DFT results

H2O (P42nm) / r2SCAN+D3(BJ) / average electron effective mass 0.45 m_0
Mn2PtNi5 (P4/mmm) / PBE / total magnetic moment per atom 1.19 μB per atom
ZnGeN2 (P-6m2) / PBE+D3(BJ) / ΔH$_{f}$ 0.69 eV per atom
CuPt$_{2}$Fe (Pmmm, No. 47), uniaxial strain ε = +1% along [010] / PBE / average DOS within approximately ±0.4 eV of the Fermi level 0.676 states/eV per atom / largest atomic spin magnetic moment 3.172 μB
HfSi$_{3}$C$_{2}$Ge$_{2}$ (P3m1, No. 156) / r2SCAN (remark: doubtful: it includes the strain energy of another functional's geometry) / ΔH$_{f}$ 0.09 eV per atom
LaLuAl2O6 (P4/mmm) / SevenNet-l3i5 (machine-learned potential) / K$_{0}$ 200 GPa
zinc metagermanate ilmenite / PBE / average volume per atom 10.3 Å^3/atom
Ni$_{3}$GeSi$_{2}$ (Pmm2, No. 25), +2% (001) biaxial strain / RPBE / average DOS within approximately ±0.4 eV of the Fermi level 0.310 states/eV per atom
cubic tetranickel nitride / PET-OMat-S (machine-learned potential) / G$_{VRH}$ 63.95 GPa / E$_{Hill}$ 173.5 GPa / elastic stiffness coefficient c$_{11}$ 337.0 GPa / elastic stiffness coefficient c$_{12}$ 133.4 GPa / elastic stiffness coefficient c$_{44}$ 46.41 GPa / Poisson's ratio from the Hill-averaged bulk and shear moduli 0.356
ordered Sn$_{0.5}$Ge$_{0.5}$O$_{2}$ (P2$_{1}$/c, No. 14), +1.6% (001) biaxial strain / PBEsol / lattice parameter a 4.986 angstrom / b-axis lattice constant 4.989 angstrom / c lattice constant 4.871 angstrom / density 7.008 g/cc / ⟨d$_{NN}$⟩ 1.932 angstrom / shortest Ge–neighbor distance in the first coordination shell 1.879 angstrom
AgYO$_{2}$ (P6$_{3}$/mmc, No. 194) / WC / average volume per atom 16.2 Å^3/atom
CrLi$_{2}$F$_{6}$ (P4$_{2}$/mnm, No. 136) / PET-OMat-S (machine-learned potential) / lowest Γ-point phonon frequency excluding acoustic modes (imaginary reported as negative) 67.68 1/cm
Re₂S₃Se (R3m), cell parameters taken from W₂S₃Se / PBE+D3(BJ) / average DOS within approximately ±0.2 eV of the Fermi level 0.791 states/eV per atom / spin polarisation in the vicinity of the Fermi level 14.50 % / largest atomic spin magnetic moment 0.349 μB
Nb$_{3}$Te$_{4}$ (P6$_{3}$/m, No. 176) / PBE / average volume per atom 26.2 Å^3/atom [experiment: volume = 25.69 Å³/atom (diffraction)]
scheelite-type SrMoO4 (I41/a), +4.5% shear strain between [001] and [110] / r2SCAN+rVV10 / strain energy 3.429 meV per atom / shearing stress 1.690 GPa
WTaS$_{2}$Se$_{2}$ (P3m1, No. 156), -1.6% (0001) biaxial strain / PBE+D3(BJ) / average volume per atom 18.8 Å^3/atom